DFT results

Crystal	Space group	Case	Functional	Remark	Theoretical bandgap [eV]	lab value
PbSb₂O₆	#166	-	r2SCAN	-	2.96	PbSb2O6 (P-31m): band gap = 3.54 eV (powder, UV-vis diffuse reflectance)
Ti₂HfO₅	#8	-2.4% biaxial strain in the (001) plane	GFN1-xTB (tight binding)	doubtful: it relaxed to a cell whose proportions differ from the given one's by over 8%	0.00	-
GeSiO₄	#82	+1% uniaxial strain along [001]	vdW-DF-cx	-	4.82	-
Rb₂SrCaBr₆	#14	on the lattice of Rb2SrPbBr6	r2SCANh	-	5.68	-
ZrTiO₄	#166	-	LDA	-	1.47	ZrTiO4 (alloy, Pbcn): band gap = 3.65 eV (diffuse reflectance at room temperature)
K₂TaNbO₆	#225	-	GW (G₀W₀@PBEsol)	-	2.85	KTa0.5Nb0.5O3 (alloy): band gap = 3.6 eV
2H-WSe2	P63/mmc	at 1.5 GPa	PBE+D3(BJ)	-	0.77	WSe2 (P63/mmc) at ambient pressure: band gap = 1.16 eV (single crystal, indirect, photocurrent spectroscopy)
Ti₆GaSb	#187	at 5 GPa	r2SCAN	-	0.00	-
Sr2BiTaO6	R-3	+3% biaxial strain in the (0001) plane	HSE06	-	3.25	-
CuGaI₄	#10	at 1.5 GPa	r2SCAN+rVV10	-	0.00	-
ZnTe	-	-	GLLB-SC	-	1.75	band gap = 2.26 eV (cubic, 300 K)
GaS	-	sheet	PBEsol	-	2.49	-
Fe	#139	-1.2% uniaxial strain along [001]	PBE	-	0.00	unstrained Fe (Im-3m): band gap = 0 eV (a metal, no gap)
Mn₃SSe₂	#12	+4.5% biaxial strain in the (010) plane	HSE06	-	2.01	-
ZnSe	-	+3.6% biaxial strain in the (001) plane, other dimensions held	LDA (VWN)	-	0.74	unstrained ZnSe (F-43m): band gap = 2.82 eV
W2Mn3Si	P63/mmc	spins ferromagnetic	AM05	-	0.00	-
Zn8S7Se	P3m1	at 5 GPa	HSE06@PBE	-	3.00	-
Zr₃CoNi₄Si₄	#6	-	r2SCAN	-	0.00	-
SnI₂	-	two-dimensional structure, on the lattice of GeI2	LDA	-	2.31	-
ZrTi₃O₈	#21	+3.6% shear strain between [100] and [010]	HSE06	doubtful: the cells may differ in a second way, such as a distortion that only some of them made, so their differences needn't come from the stated change	3.80	-
CeCuSnH	#164	-	r2SCANh	-	0.54	-
InGa₃N₄	#186	+2.25% shear strain between [1-100] and [0001]	PBE0@PBE	-	2.91	In0.25Ga0.75N (alloy, wurtzite, P63mc): band gap = 2.71 eV (film, spectroscopic ellipsometry)
PbCdSeTe	Amm2	-	PBEsol	-	0.00	-
In₂PAs	#156	-	HSE06	-	0.63	-